r2SCAN+SOC gives TiMo2GaC2 [P6_3/mmc] a mean atomic volume of 12.0 Å3/atom.
PET-MAD-S 1.6 (machine-learned potential) gives ordered Ga0.5In0.5F2 [C2/c] a mean atomic volume of 14.2 Å3/atom.
DFT (LDA) predicts that MgScAu2 [P4/mmm] has an E_f of -0.80 eV/atom.
HSE06+D3(BJ) gives ordered W0.5Mo0.5S2 [P-6m2] (uniaxial [11-20] strain of -1%) a calculated smallest direct gap of 1.977 eV. When unstrained W0.5Mo0.5S2 (alloy, 2H, P63/mmc) is measured, the smallest direct gap is 1.94 eV (80 K, reflectance spectroscopy).